DFT-PBEsol predicts that PtCo₃SnS₂ (space group R3̄m, rhombohedral) has a magnetic moment of 0.4 μB/atom.
DFT-PBE gives FeCoPtNi (space group Pmmm) (-0.8% biaxial strain in the (001) plane) a magnetic moment of 1.4 μB/atom. Experimentally, unstrained Fe0.25Co0.25Ni0.25Pt0.25 (alloy, Fm-3m) has a saturation moment per atom of 1.464 μB (magnetization isotherm at 50 K).
rev-vdW-DF2 predicts that GeH₂ (space group P4₃2₁2, tetragonal) (+2.25% shear strain between [100] and [001]) has a theoretical smallest direct gap of 1.518 eV.
DFT-PBE predicts that InAlS₃ (space group P6₃/mmc, hexagonal) has an elastic constant C33 of 147.3 GPa, an elastic constant C44 of 41.07 GPa and a hole mass (harmonic mean over directions) of 0.889 m_e.
PBE+D3(BJ) predicts that InAlBi₂ (space group F4̄3m, cubic) has a volume of 36 Å³/atom.
AM05 predicts that TaNiSi₂ (space group Pmn2₁, orthorhombic) (on the lattice of HfNiSi2) has a density of states within about 0.2 eV of the Fermi level of 0.426 states/eV per atom.
DFT-PBE predicts that Ta₃SbO₁₀ (space group Pm, monoclinic) (+1.5% uniaxial strain along [010]) has a longest distance from Sb to its first shell of neighbours of 2.159 Å and a mean transverse strain of -0.077 %.
PBE0@PBE predicts that K2Sn2Se5 (space group C2/c) has a theoretical band gap of 2.3 eV.